Simulation summary

Compound  Space group  Case  expt.  Functional  Remark  Calculated direct gap Eg,dir [eV]
trigonal AlN2Sc  P3m1  with the lattice vectors of InAlN2  -  PBE  -  3.063
trigonal MgO2Zn  P3m1  under biaxial strain of +1.5% in the (11-20) plane  MgO2Zn (alloy, P63mc): band gap = 4.5 eV (film)  PBEsol+D3  -  1.754
monoclinic Al4CdO8Zn  Cm  strained +1.12% in shear between [010] and [100]  -  PBEsol  -  1.977
1T-hafnium(IV) selenide  P-3m1  strained +4.5% in shear between [11-20] and [0001]  unstrained HfSe2 (1T, P-3m1): smallest direct gap = 2.02 eV (reflectivity)  GW (G0W0@PBE)  -  2.022
tetragonal LaO6Pb2Ta  P4/mmm  -  -  PBE  doubtful: the gap is so narrow that the bands may be crossed or inverted  0.089
monoclinic GaIn3Se4  Pm  uniaxial strain ∥ [100]: -3.6%, transverse dimensions constant  -  r2SCAN+D4  -  1.001
monoclinic Ag2TeO3 (silver(I) tellurite)  C2/m  ε_[100] = -1%, uniaxial  -  HSE06@PBE  -  2.475
triclinic Ge2O8SiZr  P-1  -  -  HSE06@PBE  -  3.843
trigonal AlBN2  P3m1  -  -  PBE  -  5.024
MgZn5Se6  Cm  -  -  PBE  -  1.324
orthorhombic HfO4Sn  Cmmm  under biaxial strain of +1% in the (001) plane, other dimensions fixed  -  GW (G0W0@PBE)  -  3.743
trigonal HfS2Se2Zr  P-3m1  ε_[1-100] = +1%, uniaxial  -  PBEsol  doubtful: the gap is so narrow that the bands may be crossed or inverted  0.569
hexagonal germanium oxide  -  -  band gap = 6.6 eV (hexagonal, quartz type)  MS2  -  3.590
Mo2S3Se  -  2D form, uniaxial Δa/a0 = -1.5%, with a the shortest lattice vector  -  PBE  -  1.660
orthorhombic CuK2Sb  Cmcm  under biaxial strain of +1% in the (001) plane  -  PBE0  -  2.644
ZrO2  Pca21  -  ZrO2 (monoclinic, P21/c): smallest direct gap = 5.3 eV (electron energy loss spectroscopy)  PBE0@PBE  -  6.784